First-principles data

| compound | space group | case | experiment | method | remark | atomic volume [Å³/atom] |
|---|---|---|---|---|---|---|
| Sn4S4Se3Te | P3m1, trigonal | - | - | r2SCAN+D3(BJ) | - | 25.3 |
| Pd2Cu13 | P-1 | - | - | PBEsol | - | 11.8 |
| Ir3Rh3Pt2Al8 | Fmm2 | Fmm2 order with 43% unlike pairs | - | PET-MAD-S 1.6 (machine-learned potential) | doubtful: it relaxed to a cell whose proportions differ from the given one's by over 8% | 13.6 |
| magnesium cadmium fluoride (Mg3CdF8) | Cmmm, orthorhombic | (100) biaxial strain, ε = +3% | - | LDA | - | 12.3 |
| TiAu2Zn intermetallic | P4/mmm, tetragonal | - | - | r2SCAN | - | 16.3 |
| Pb2GaNbO6 | Fm-3m | - | - | HSE06 | - | 12.5 |
| KC2N2I | C2/m, monoclinic | - | - | PBEsol | - | 24.9 |
| LaIr2GeSi | I4mm, tetragonal | - | - | PBEsol | - | 17.7 |
| potassium copper gallium fluoride (KCuGaF6) | C2, monoclinic | - | KCuGaF6 (P21/c): volume 13.52 Å³/atom (diffraction) | PET-OMat-S (machine-learned potential) | - | 15.9 |
| Nb3Ru intermetallic | Pm-3n, cubic | ε_[111] = -0.5%, uniaxial | - | r2SCAN | - | 17.0 |
| BiSBr | P3m1, trigonal | - | BiSBr (Pnma): volume 26.00 Å³/atom (diffraction) | BLYP+D3 | - | 31.1 |
| Co3AsO8 | R-3m | at 10 GPa | - | r2SCAN | - | 9.6 |
| K2NaGeOF5 | I4mm, tetragonal | (110) biaxial strain, ε = +2.25% | - | HSE06 | - | 14.8 |
| strontium tin fluoride (Sr3SnF2) | Cmcm, orthorhombic | at 1 GPa | - | r2SCAN | - | 27.0 |
| Mn2Mo3Pt2Ni3 intermetallic | P4/mmm, tetragonal | (110) biaxial strain, ε = -2% | - | PBEsol | - | 13.0 |
| SrScAg2Ga2 | P-3m1 | - | - | optB88-vdW | - | 22.4 |
| In2PAs | P3m1, trigonal | - | - | PET-MAD-S 1.6 (machine-learned potential) | - | 27.0 |
| cadmium tin zinc telluride (CdSnZn2Te4) | I-4, tetragonal | - | - | PBEsol | - | 33.2 |
| C10H6N4O4 | Fmmm | at 1 GPa | C10H6N4O4 (Fmmm) at ambient pressure: volume 9.86 Å³/atom (293 K, diffraction) | rVV10 | - | 9.2 |
| LaOsAl4 intermetallic | Pmma, orthorhombic | (010) biaxial strain, ε = -1.2% | - | r2SCAN | - | 19.1 |
| strontium ruthenium oxide (SrRu2O6) | P-31m, trigonal | - | - | PBEsol | - | 13.5 |
| Ti5Zn2Al | I4/mmm | - | - | BEEF-vdW | - | 16.2 |
| barium bismuth oxide (Ba4BiO6) | R-3c, rhombohedral | (10-10) biaxial strain, ε = -2.4% | - | PBEsol | - | 18.1 |
| Cu2TiSe2Te | Imm2, orthorhombic | - | - | PBEsol | - | 22.8 |